DFT results

We ran PET-OMAD-S (machine-learned potential) on Cu2CdSiSe4 [I-4] (+1.2% biaxial strain in the (001) plane) and found that its average volume per atom is 22.2 Å3/atom.
We ran GGA-PBE on B1 zirconium(III) nitride and found that its average volume per atom is 12.1 Å3/atom. In the lab, it shows a volume of 11.99 Å³/atom (diffraction).
When Ti2CN [R-3m, #166] (at the lattice parameters of Zr2CN) is calculated with SCAN, the D(E) averaged from about 0.2 eV below to about 0.2 eV above E_F is 0.451 states/eV per atom and the Fermi velocity averaged over the Fermi surface is 4.617 10⁵ m/s.
We ran r²SCAN+rVV10 on MoRuSi [P-62m, #189] and found that its DOS(E_F) is 1.233 states/eV per atom.
We ran PET-OMat-S (machine-learned potential) on TiW4 [R-3m, #166] (remark: without LO-TO splitting) and found that its highest Γ-point phonon frequency is 277 cm^-1.
When Pb3Si5 [Pmm2, #25] (-2% biaxial strain parallel to (001)) is calculated with GGA-PBEsol (remark: doubtful), the strain energy E_s is 4.587 meV/atom.
We ran GGA-PBEsol on TaSi4CGe4 [R3m, #160] and found that its formation energy from the elements is 0.41 eV/atom.
When Sb4Se3Te3 [Pm, #6] (uniaxial strain ∥ [100]: -3%, transverse dimensions constant) is calculated with PBEsol0, the theoretical band-gap energy is 1.21 eV. When unstrained Sb2Se1.5Te1.5 (alloy) is measured, the optical gap is 0.09 eV (optical properties).
We ran PBE+D3(BJ) on BiSb3SeTe5 [R3m] and found that its lattice constant a is 4.261 angstrom, its cell parameter along the c axis is 59.21 angstrom, its ρ_calc is 6.910 g/cm³, its mean distance to the closest neighbouring atom is 3.011 angstrom, its minimum first-shell coordination distance d_min of Sb is 2.852 angstrom and its maximum first-shell Sb–neighbour separation r_max is 3.167 angstrom.
When rutile SnO2 [P42/mnm] (+0.5% biaxial strain in the (001) plane) is calculated with LDA, the hole effective mass (harmonic mean over directions) is 1.412 m_e, the strain energy E_s is 0.535 meV/atom and the mean in-plane stress σ_∥ (positive = tensile) is 1.387 GPa.
When B27 titanium monosilicide is calculated with WC, the D(E) averaged from about 0.2 eV below to about 0.2 eV above E_F is 0.313 states/eV per atom.
We ran SevenNet-0 (machine-learned potential) on Sn4Ge3C [P-43m, #215] (P = 3 GPa) and found that its average volume per atom is 24.5 Å3/atom.
We ran GGA-PBE on MnFe2 [Fmmm, #69] and found that its D(E) averaged from about 0.2 eV below to about 0.2 eV above E_F is 1.163 states/eV per atom, its Fermi velocity averaged over the Fermi surface is 2.976 10⁵ m/s, its spin polarization around the Fermi energy is 48.41 % and its largest local spin magnetic moment μ_spin is 2.146 Bohr magnetons.
We ran GGA-PBE on ε-FeSi [P213] (-4.5% uniaxial strain along [111]) (remark: doubtful: the gap is so narrow that the bands may be crossed or inverted) and found that its theoretical direct band gap is 0.114 eV. Experiment gives unstrained FeSi (cubic FeSi (B20), P213) a smallest direct gap of 0.07 eV (single crystal, 7 K, spectroscopic ellipsometry).
When La2I3Br3 [P-6, #174] is calculated with HSE06, the theoretical direct band gap is 3.779 eV.
When Pb2HfSnO6 [I4/m, #87] (+1.6% biaxial strain parallel to (100)) is calculated with GGA-PBEsol, the average volume per atom is 13.8 Å3/atom.
We ran GGA-PBEsol on pyrite-type palladium diselenide (-3% uniaxial strain parallel to [111]) and found that its average volume per atom is 19.3 Å3/atom. Experiment gives unstrained PdSe2 (Pbca) a volume of 21.20 Å³/atom (diffraction).
We ran LDA on MnRu3Pt2Pd2 [Pmmm] (remark: not the ground state; doubtful: it includes the strain energy of another functional's geometry) and found that its formation energy from the elements is 0.03 eV/atom.
We ran PET-OMat-S (machine-learned potential) on CoNi3Al4 [P4/mmm, #123] (-1.5% biaxial strain parallel to (001)) and found that its average volume per atom is 11.9 Å3/atom.
When WCrAl8 [C2/m, #12] is calculated with GGA-PBE, the ρ_calc is 4.963 g/cm³, the mean distance to the closest neighbouring atom is 2.663 angstrom, the lattice constant a is 9.252 angstrom, the lattice constant b is 3.588 angstrom, the cell parameter along the c axis is 9.111 angstrom and the angle β between the conventional lattice vectors a and c is 92.20 °.
When GeSiO4 [Cmmm, #65] (+3% uniaxial strain parallel to [010]) is calculated with PET-OMat-S (machine-learned potential), the strain energy E_s is 9.600 meV/atom and the uniaxial stress (+ tensile, − compressive) is 11.09 GPa.
When TiTaWCo9 [P3m1, #156] (-1.2% uniaxial strain parallel to [0001]) is calculated with PET-OMat-S (machine-learned potential), the strain energy E_s is 2.085 meV/atom and the uniaxial stress (+ tensile, − compressive) is -4.883 GPa.
When Ga2Al2AsSb3 [R3m] is calculated with LDA, the bulk elastic modulus is 60 GPa.
We ran HSE06 on lanthanum orthochromite [Pnma, #62] (opposite spins on successive (110) layers) and found that its theoretical band-gap energy is 4.39 eV. Measurements on LaCrO3 (Pnma) find a band gap of 3.21 eV (powder).